First-principles data

PET-MAD-S 1.6+D3(BJ) (machine-learned potential) gives ferroelectric LiTaO3 (space group R3c) (+1.5% uniaxial strain along [11-20], other dimensions held) an energy relative to the unstrained cell of 1.649 meV/atom and a uniaxial stress, positive in tension of 3.405 GPa. PET-OMat-S (machine-learned potential) gives TlCd (space group P4/mmm) (remark: doubtful: it relaxed to a cell whose proportions differ from the given one's by over 8%) a volume of 28 Å³ per atom. PBEsol gives RbBe2BO3F2 (space group R32) (on the lattice of KBe2BO3F2) (remark: without LO-TO splitting) a top optical phonon of 1303 cm⁻¹. MACE-MPA-0 (machine-learned potential) gives Zn₂HfSiO₆ (space group R3, no. 146) (remark: without LO-TO splitting) a top optical phonon of 759 cm⁻¹. PBEsol predicts that ZrCrO₅ (space group Pm, no. 6) has a volume of 12 Å³ per atom. HSE06@PBE predicts that zinc-blende CdSe (space group F-43m) has a computed band gap of 1.4 eV. Experimentally, CdSe (F-43m) has a band gap of 1.7 eV (zincblende, 300 K). PBEsol gives Fe3NiB2 (space group Cmcm) a net moment of 0.9 μB per atom. PBEsol+U predicts that La2MoO6 (space group I-42m) has a computed smallest direct gap of 3.658 eV. In the lab, La2MoO6 (I-42m) shows a band gap of 3.65 eV (powder, absorption edge from reflection spectrum). GFN1-xTB (tight binding) gives Si3C2Ge (space group Cm) (at 9 GPa) a volume of 13 Å³ per atom. PBEsol predicts that Ni₂GeSi (space group Pmm2, no. 25) has a lattice constant a of 3.161 Å, a lattice constant b of 3.213 Å, a lattice constant c of 4.754 Å, a density of 7.502 g/cm³ and a mean distance to the nearest neighbour of 2.342 Å. r²SCAN+rVV10 predicts that PdNiSi₄ (space group R3̄m, no. 166) has a volume of 14 Å³ per atom. LDA gives GeSi6C (space group Pm) (+2% biaxial strain in the (010) plane) (remark: doubtful) a density of states within about 0.2 eV of the Fermi level of 0.106 states/eV per atom. MACE-MPA-0 (machine-learned potential) predicts that In3GaN2As2 (space group P-4m2) (-1% biaxial strain in the (100) plane) has a volume of 20 Å³ per atom. PBE+D3(BJ) gives ReWS₂Se₂ (space group P3m1, no. 156) (under an applied pressure of 6 GPa) a density of states within about 0.2 eV of the Fermi level of 0.410 states/eV per atom. PBEsol gives BaCaHf₂O₆ (space group Pm, no. 6) ([010] axis strained by +2.25%, remaining dimensions unchanged) a computed band gap of 3.4 eV. AM05 predicts that cesium peroxide (space group Fm3̄m, no. 225) (under an applied pressure of 1 GPa) has a volume of 24 Å³ per atom. In the lab, CsO (Immm) at ambient pressure shows a volume of 26.11 Å³/atom (diffraction). PBE gives YScAlN₃ (space group P2₁, no. 4) a hole mass (harmonic mean over directions) of 1.207 m_e. PBEsol gives Sn₂TiTaO₆ (space group Pmm2, no. 25) (+1% isotropic strain within the (001) plane) a volume of 13 Å³ per atom. PBEsol gives Ba2ZrTiO6 (space group P4/mmm) (+0.5% uniaxial strain along [001]) a mean transverse strain of -0.113 %. r²SCAN predicts that CrB-type CaSi (space group Cmcm) has a volume of 24 Å³ per atom. Measurements on CaSi (Cmcm) find a volume of 24.22 Å³/atom (diffraction). PET-OMat-S (machine-learned potential) predicts that SnSiC2 (space group R3m) has a bulk modulus of 157 GPa. PBE+D3(BJ) gives CdHg₄Se₅ (space group I4̄m2, no. 119) (remark: doubtful: it includes the strain energy of another functional's geometry) an energy of formation of -0.2 eV per atom. PET-OMat-S+D3(BJ) (machine-learned potential) gives zinc-blende magnesium sulphide a volume of 22 Å³ per atom. As measured, MgS (Fm-3m) has a volume of 17.61 Å³/atom (diffraction). mBJ gives CaCd₂ZnO₄ (space group Cm, no. 8) a mean electron mass of 0.38 electron masses.